First-principles data

MgAl2Se4 (R-3m) by HSE06+D3 => volume per atom 24.1 Å³/atom
monoclinic HfZrTi₂Si₈ (Pm), neutral V_Ti defect (site 2 of 2), supercell of 24 atoms by r2SCAN => mean outward relaxation of the nearest neighbours around the defect -0.072 angstrom, greatest distance moved by any host atom 0.135 angstrom
NbRhNi4 (F-43m), Ta substituting for Nb, 1 in 4 by SevenNet-0 (machine-learned potential) => substitutional energy -0.29 eV
Zr2Ga (P63/mmc) by PET-MAD-S 1.6 (machine-learned potential) => enthalpy of formation -0.50 eV/atom [measured: Zr2Ga (I4/mcm): formation enthalpy = -160 kJ/mol (give or take 0.022, by direct synthesis calorimetry)]